DFT results

crystal & symmetry & case & method & remark & result & measured \\
\hline
orthorhombic ZrHf2TiS8 & C222, #21 & +2% strain applied along the [001] axis & DFT (LDA) & - & atomic volume 20.7 Å3/atom & - \\
rhombohedral Cr2Te3 & R-3, #148 & - & DFT-r2SCAN & doubtful: it includes the strain energy of another functional's geometry & enthalpy of formation -0.46 eV atom⁻¹ & - \\
monoclinic PbCdBr4 & P2/m, #10 & - & rev-vdW-DF2 & without LO-TO splitting & highest optical phonon frequency at Γ 146 cm-1 & - \\
rhombohedral SnPbSi6 & R3m, #160 & under biaxial strain of -1.5% in the (0001) plane & PET-MAD-S 1.6 (machine-learned potential) & - & atomic volume 23.5 Å3/atom & - \\
L12 LuAl3 & Pm-3m & - & DFT-PBE & - & crystallographic density D_x 5.769 g/cm3; average nearest-neighbor distance 2.964 Å; lattice parameter a 4.192 Å; average distance from the Lu site to its 12 nearest neighbors 2.964 Å & a = 4.187 Å (powder) \\
orthorhombic ordered Mg0.4Zn0.6O & Imm2, #44 & under biaxial strain of +3.6% in the (010) plane, other dimensions fixed & DFT-PBEsol & - & average nearest-neighbor distance 2.010 Å; shortest Zn–neighbor distance in the first coordination shell 2.003 Å; d_max from Zn to its first coordination shell 2.037 Å & - \\
orthorhombic CsCdI2Br & Pmmm, #47 & +2.4% strain applied along the [010] axis & PBEsol+D3 & - & lowest optical phonon frequency at Γ (imaginary shown as negative) 35.20 cm-1 & - \\
Heusler LiAg2Sn & Fm-3m, #225 & - & DFT-PBE & without LO-TO splitting & highest optical phonon frequency at Γ 262 cm-1 & - \\
CdI2-type MgI2 & P-3m1, #164 & under biaxial strain of +1.6% in the (0001) plane & DFT (LDA) & without LO-TO splitting & highest optical phonon frequency at Γ 259 cm-1 & - \\
hexagonal K3Sb & - & - & DFT (LDA) & - & atomic volume 39.5 Å3/atom & volume 42.02 Å³/atom (diffraction) \\
monoclinic ScIn2GaN4 & Cm, #8 & under an applied pressure of 2.5 GPa & DFT-PBEsol & doubtful & harmonic mean of the directional hole effective masses 1.217 m_0 & - \\
monoclinic GaAlTe3 & Cm, #8 & - & HSE06@PBE & - & calculated minimum vertical band gap 1.074 eV & - \\